FrVTe₂ in C2/c, no. 15 by DFT-HSE06 -> maximum site-projected spin moment 2.148 μ_B
potassium hexafluoroiridate(V) in R3̄m, no. 166 by DFT-HSE06 -> maximum site-projected spin moment 1.124 μ_B
Fe₂CoNi(112̄0) surface in R3m, no. 160, 4.9 Å thick film by DFT-HSE06 -> maximum site-projected spin moment 3.323 μ_B
MnFeGe(010) surface in Pmmn, no. 59, 3.8 Å thick film by DFT-PBEsol -> maximum site-projected spin moment 3.111 μ_B
NiTa2O6 in P42/mnm, (100) surface, 9.5 Å film by HLE16 -> maximum site-projected spin moment 1.513 μ_B
Ru₂CoNi₂Al₃(112̄0) surface in R3m, no. 160, 10.2 Å thick film by DFT-HSE06 -> maximum site-projected spin moment 2.396 μ_B
CsRbSnI6 in F-43m, Fe substituting for Sn, 1 in 4 by PBEsol+SOC -> maximum site-projected spin moment 3.361 μ_B, largest orbital moment magnitude on any atom 0.142 μ_B
orthorhombic YVO₃ by r2SCAN+rVV10 -> maximum site-projected spin moment 1.499 μ_B; vs observed: ordered moment 1.72 μB (for V, at 10 K, by neutron diffraction, on a single crystal)
Ba2OsHO6 in Cm by r2SCAN+rVV10 (remark: not the ground state) -> maximum site-projected spin moment 0.434 μ_B
gadolinium fluorosulfide in P4/nmm, no. 129, neutral interstitial Li (Liᵢ), cell size N_atoms = 24 by DD-r2SCANH (remark: doubtful) -> maximum site-projected spin moment 6.805 μ_B
Li₂CrF₆ in P4₂/mnm, no. 136 by DFT-PBEsol -> maximum site-projected spin moment 1.702 μ_B
strontium aluminum niobate in Fm3̄m, no. 225, Sn atom occupying a Nb lattice site (SnNb), site fraction 1/4 by LC-ωPBE (remark: doubtful) -> maximum site-projected spin moment 0.069 μ_B